Simulation summary

MnGa2O4 (C2/m), (010) surface, 4.5 Å film; DFT (r2SCAN) (remark: not the ground state); surface energy: 1.5 J/m²
trigonal VHfNbC3(11-20) surface (P3m1), 7.8 Å thick; r2SCAN+rVV10+SOC; density of states within about 0.2 eV of the Fermi level: 0.362 states/eV per atom
tetragonal SrHI (P4/nmm), bromine substitutional on iodine, with 25% bromine; rVV10; calculated widest gap near the Fermi level: 3.196 eV; calculated gap between filled and empty levels: 3.196 eV
monoclinic Zr2VN2 (C2/m); BEEF-vdW (remark: doubtful: it includes the strain energy of another functional's geometry); energy of formation: -1.3 eV per atom
Mg2HfGeO6 (R3); SCAN; energy of formation: -2.9 eV per atom
orthorhombic Mo5RuAgAl (Pmm2), silicon substitutional on aluminum, 1 out of 4; optPBE-vdW; density of states within about 0.4 eV of the Fermi level: 0.637 states/eV per atom
La2CoAg (P21/m); PET-OMat-S (machine-learned potential) (remark: doubtful: it relaxed to a cell whose proportions differ from the given one's by over 8%); energy of formation: -0.2 eV per atom
β-MgMoO4 (C2/m), phosphorus substitutional on magnesium (site 1 of 2), with 25% phosphorus; hybrid DFT (HSE06); calculated widest gap near the Fermi level: 1.928 eV; calculated gap between filled and empty levels: 1.928 eV; net spin moment of the cell: 1 μB [measured: undoped MgMoO4 (C2/m): band gap = 4.97 eV (single crystal, optical absorption edge)]
tetragonal Fe2MnSnN (P4/mmm), copper substitutional on iron, 1 out of 12; hybrid DFT (HSE06) (remark: doubtful: the cell isn't fully relaxed); density of states within about 0.4 eV of the Fermi level: 0.340 states/eV per atom; spin polarisation near the Fermi level: 6.22 %; net spin moment of the cell: 56.28 μB; largest spin moment on one atom: 3.818 μB
Hf3Ta2NbC6 (P-3m1), Pb substituting for Hf (site 2 of 2), 1 in 9; vdW-DF2; density of states within about 0.4 eV of the Fermi level: 0.307 states/eV per atom
monoclinic InAuAs2(010) surface (C2/m), 3.7 Å thick; MACE-MPA-0 (machine-learned potential); surface energy: 0.4 J/m²
monoclinic Ca2Zn3Al(010) surface (Cm), 4.5 Å thick; DFT (LDA) (remark: doubtful: it includes the strain energy of another functional's geometry); surface energy: 1.1 J/m²
Cd2Zn2Se3Te (C2); hybrid DFT (HSE06); calculated widest gap near the Fermi level: 1.769 eV; calculated gap between filled and empty levels: 1.769 eV
monoclinic Y3Ni7Ge4 (C2/m), neutral yttrium-site vacancy (site 2 of 2), 28-atom supercell, referenced to the pure elements; DFT (LDA) (remark: doubtful: it includes the strain energy of another functional's geometry); defect formation energy: 4.7 eV
monoclinic Cd3Hg2ZnSe6 (Pm), antimony substitutional on selenium (site 5 of 6), 1 out of 12; N12 (remark: doubtful: the moment doesn't fit the electron count, so bands are partly filled on this k-mesh); net spin moment of the cell: 0.629 μB; largest spin moment on one atom: 0.111 μB
Ta2Sn3Se10 (P-1), neutral Se vacancy (site 2 of 5), 30-atom cell, from the pure elements; rVV10; defect formation energy: 1.8 eV
hexagonal Sr3IrN3 (P6_3/m); hybrid DFT (HSE06); density of states within about 0.4 eV of the Fermi level: 0.406 states/eV per atom
La3Ni2N3P2 (I4/mmm); DFT (r2SCAN); energy of formation: -1.4 eV per atom
La6IrCo (R-3), Ru substituting for Co, 1 in 4; SG4; density of states within about 0.4 eV of the Fermi level: 1.132 states/eV per atom
Li2Cu2TeO6 (C2/m), Na substituting for Li, 1 in 8; hybrid DFT (HSE06); substitution energy: 0.6 eV
orthorhombic MgGeAsP (I2_12_12_1); mTASK; mean electron mass: 0.46 electron masses
2H-MoS2, cerium substitutional on molybdenum, 1 out of 8; rVV10 (remark: doubtful: the moment doesn't fit the electron count, so bands are partly filled on this k-mesh); net spin moment of the cell: 0.812 μB; largest spin moment on one atom: 0.110 μB
orthorhombic YZr2Ga (Cmcm); DFT (LDA); density of states within about 0.2 eV of the Fermi level: 1.136 states/eV per atom
Ba2Pt3Zn6 (P-62m), (10-10) surface, 6.8 Å film; r2SCAN+SOC (remark: doubtful: it includes the strain energy of another functional's geometry); surface energy: 0.7 J/m²
orthorhombic Mn4BrClI10 (Imm2); vdW-DF2; calculated band gap: 0.0 eV
tetragonal W3Mo3Pt2 (P-4m2), neutral platinum-site vacancy (next to 8 Mo and 4 W), 32-atom supercell; DFT (r2SCAN); density of states within about 0.4 eV of the Fermi level: 0.821 states/eV per atom
rhombohedral TeSe2 (R-3m); r2SCAN+D3(BJ); calculated smallest direct gap: 0.196 eV
cubic TaNi2Ga(110) surface (Fm-3m), 8.4 Å thick; DFT (r2SCAN); work function: 4.6 eV
hexagonal Y6MnAs2(10-10) surface (P-62m), 13.5 Å thick; DFT (r2SCAN); net moment: 0.0 μB per atom
trigonal Ba2SrV3O9 (P-3m1); MACE-MPA-0 (machine-learned potential) (remark: doubtful: the cell and its end members may not have kept one structure); energy of mixing from BaVO3 and SrVO3 in the Pm-3m structure: 3.262 meV/atom
monoclinic Sr6GeN2(010) surface (C2/m), 7.9 Å thick; DFT (PBEsol); density of states within about 0.2 eV of the Fermi level: 0.601 states/eV per atom
Ca6NiSb2 (P-62m); SevenNet-l3i5 (machine-learned potential); shear modulus (Hill average): 14.42 GPa; Young's modulus (Hill average): 37.56 GPa; elastic constant C11: 50.40 GPa; elastic constant C12: 20.50 GPa; elastic constant C13: 23.87 GPa; elastic constant C33: 47.52 GPa